Computed values

formula  symmetry  case  functional  cell volume per atom [Å3/atom]  experiment
rock-salt PbSe  Fm-3m  ε_biax = -0.5% in the (111) plane  MACE-MPA-0 (machine-learned potential)  30.1  unstrained PbSe (Fm-3m): volume 28.45 Å³/atom (120 K, diffraction)
CaSn4O8  R-3m  -  CHGNet 0.3.0 (machine-learned potential)  16.7  -